Task: estimate the r2SCAN meta-GGA result for Zn<sub>3</sub>TeS<sub>2</sub> (#24) (+1% biaxial strain in the (001) plane).
Answer: atomic volume 20.5 A^3/atom

Task: estimate the MS1 result for intermetallic NbWNiAl<sub>3</sub> (#160).
Answer: atomic volume 14.1 A^3/atom

Q: What does DFT-LDA give for Sn<sub>2</sub>Zn<sub>2</sub>Se<sub>3</sub>Te (#8)?
A: The atomic volume is 25.3 A^3/atom.

Q: What does MACE-MPA-0 (machine-learned potential) give for Ga2BNP2 (Cm)?
A: The atomic volume is 14.5 A^3/atom.

Task: estimate the DFT (PBEsol) result for 2H-YCuO2 (P63/mmc) (at 5 GPa).
Answer: atomic volume 14.5 A^3/atom

Q: What does r2SCAN meta-GGA give for the cadmium zinc sulfide CdZnS<sub>2</sub> (#115) (at 1.5 GPa)?
A: The atomic volume is 21.9 A^3/atom.

Task: estimate the DFT (PBEsol) result for Sr<sub>3</sub>BaAsSbBr<sub>2</sub> (#6).
Answer: atomic volume 35.0 A^3/atom

Task: estimate the r2SCAN meta-GGA result for InGa2P3 (Cmc21).
Answer: atomic volume 22.0 A^3/atom

Task: estimate the DFT (PBEsol) result for MgNiO2 (Pmmm) (-1.5% uniaxial strain along [001]).
Answer: atomic volume 8.9 A^3/atom

Task: estimate the N12 result for Y2CoGa3 (Cm).
Answer: atomic volume 18.4 A^3/atom

Task: estimate the r2SCAN meta-GGA result for the scandium gallium nitride Sc<sub>3</sub>GaN<sub>4</sub> (#139).
Answer: atomic volume 11.0 A^3/atom

Task: estimate the HSE06 hybrid DFT result for intermetallic WRu (#51).
Answer: atomic volume 14.6 A^3/atom

Q: What does DFT (PBEsol) give for the magnesium zinc oxide MgZnO<sub>2</sub> (#160) (+2% biaxial strain in the (0001) plane)?
A: The atomic volume is 12.2 A^3/atom.

Q: What does HISS give for Sc2InGaN4 (C2/m)?
A: The atomic volume is 11.0 A^3/atom.

Q: What does r2SCAN meta-GGA give for Lu<sub>3</sub>O<sub>4</sub>Br (#123)?
A: The atomic volume is 16.2 A^3/atom.

Task: estimate the SevenNet-l3i5 (machine-learned potential) result for the magnesium nickel phosphide MgNiP (#194).
Answer: atomic volume 15.0 A^3/atom

Q: What does r2SCAN meta-GGA give for the magnesium zinc selenide Mg<sub>3</sub>Zn<sub>2</sub>Se<sub>5</sub> (#119) (+2% uniaxial strain along [110])?
A: The atomic volume is 24.9 A^3/atom.

Q: What does rev-vdW-DF2 give for the beryllium zinc selenide Be<sub>2</sub>Zn<sub>3</sub>Se<sub>5</sub> (#160)?
A: The atomic volume is 20.8 A^3/atom.

Experimentally, Sr2Si (Pnma) has a volume of 33.35 Å³/atom (diffraction).
Task: estimate the CHGNet 0.3.0 (machine-learned potential) result for cubic distrontium silicide (#225).
Answer: atomic volume 36.6 A^3/atom

Q: What does DFT-LDA give for PbSn<sub>2</sub>GeSe<sub>2</sub>Te<sub>2</sub> (#6) (+1.6% biaxial strain in the (001) plane)?
A: The atomic volume is 27.9 A^3/atom.

Q: What does r2SCAN+D4+SOC give for Ca4BiTe2Br (I4/mmm)?
A: The atomic volume is 31.8 A^3/atom.

Q: What does HSE06 hybrid DFT give for the barium aluminum hydride BaAl<sub>2</sub>H<sub>2</sub> (#164)?
A: The atomic volume is 18.4 A^3/atom.

Task: estimate the DFT (PBEsol) result for the rhodium palladium arsenide RhPdAs (#129).
Answer: atomic volume 15.2 A^3/atom

Task: estimate the N12 result for Ge<sub>3</sub>Si<sub>3</sub>C<sub>2</sub> (#25).
Answer: atomic volume 15.4 A^3/atom

Task: estimate the PET-MAD-S 1.6 (machine-learned potential) result for intermetallic CaLaIrGa (#38).
Answer: atomic volume 24.9 A^3/atom

Task: estimate the DFT (PBEsol) result for Ca<sub>3</sub>STe<sub>2</sub> (#164).
Answer: atomic volume 27.9 A^3/atom

Task: estimate the MACE-MPA-0 (machine-learned potential) result for AuBO<sub>2</sub> (#9).
Answer: atomic volume 16.0 A^3/atom

Q: What does r2SCAN+SOC give for AuGeAs2 (C2/m) (at 5 GPa)?
A: The atomic volume is 18.9 A^3/atom.

Task: estimate the DFT (PBEsol) result for Zn<sub>2</sub>CdS<sub>2</sub>Se (#21) (+0.5% biaxial strain in the (001) plane).
Answer: atomic volume 19.8 A^3/atom

Task: estimate the PET-OMat-S+D3(BJ) (machine-learned potential) result for Mg<sub>2</sub>BaSb<sub>2</sub>O<sub>8</sub> (#148).
Answer: atomic volume 14.2 A^3/atom

Q: What does MACE-MPA-0 (machine-learned potential) give for LaZr3 (Cmmm)?
A: The atomic volume is 25.5 A^3/atom.

Task: estimate the HSE06+D3(BJ) result for P8Se3S (P1).
Answer: atomic volume 21.4 A^3/atom